First-principles data

With EAM (force field), we obtain for orthorhombic AuCu (Pmma) a volume of 14 Å³/atom. In the lab, AuCu (P4/mmm) shows a volume of 14.39 Å³/atom (diffraction).

Calculations on tetragonal Ni2AuCd (P4/mmm) (-1% [100] uniaxial strain) with r2SCAN+SOC yield a volume of 14 Å³/atom.

Calculations on monoclinic K3GeSe3 (C2/m) with DFT-LDA yield a volume of 29 Å³/atom.

With DFT-LDA, we obtain for chalcopyrite AgGaTe2 a volume of 29 Å³/atom. Measurements on AgGaTe2 (I-42d) find a volume of 29.51 Å³/atom (diffraction).